Computed values

Ge₂ICl₃ [C2/m] by r2SCAN+rVV10 -> E_form -0.74 eV/atom
FrPtP [P2₁/c] by r2SCAN+rVV10 -> E_form -0.67 eV/atom
C18H12N2O4 [P-1] by r2SCAN+rVV10 -> E_form -0.13 eV/atom
ErPtZn [Pnma] by r²SCAN -> E_form -1.09 eV/atom
Ca₃Zn₄ [Cmcm] by r²SCAN -> E_form -0.28 eV/atom
BaScMg₂ [P4/mmm] by r²SCAN -> E_form 0.02 eV/atom
TiAuGa [Immm] by r²SCAN -> E_form -0.46 eV/atom
Mg5AgSn4 [P4/mmm] by r²SCAN -> E_form -0.09 eV/atom
La₃Au₂In [P4/mmm] by r²SCAN -> E_form -0.77 eV/atom
FeTi2O5 [C2/c] by r2SCAN+U -> E_form -2.84 eV/atom
Ca₂Pt₄GaSn₃ [P4̄m2] by r²SCAN -> E_form -0.81 eV/atom
La₂AgCuO₂S₂ [P4̄m2] by r²SCAN -> E_form -2.21 eV/atom
silicon(IV) selenide [P4̄m2] by r2SCAN+rVV10 -> E_form -0.44 eV/atom; vs experiment: SiSe2 (Ibam): formation enthalpy -180 kJ/mol (298 K, thermochemical tables)
C12H8Cl2CuN4 [P21/c] by r2SCAN+rVV10 -> E_form -0.01 eV/atom
Bi₂CoTiO₆ [R3] by r2SCAN+U -> E_form -1.93 eV/atom
C₁₂H₁₇MnN₃ [P1̄] by r2SCAN+rVV10 -> E_form -0.07 eV/atom
Hf₆ZrTi [Amm2] by r²SCAN -> E_form 0.02 eV/atom
C₁₂H₁₄CaN₄O₈ [C2/c] by r2SCAN+rVV10 -> E_form -0.40 eV/atom
Pt7BiSb2 [I4/mmm] by r²SCAN -> E_form -0.20 eV/atom
Li₃TeI [P2₁/m] by r2SCAN+rVV10 -> E_form -1.22 eV/atom
Co₃Ir [Pnma] by r²SCAN -> E_form 0.01 eV/atom
Sr₂Pt₄Sn₃Sb [P4̄m2] by r²SCAN -> E_form -0.84 eV/atom
BiMoO₄Br [C2/m] by r²SCAN -> E_form -1.70 eV/atom
K2Mg3SiP4 [C222] by r²SCAN -> E_form -0.69 eV/atom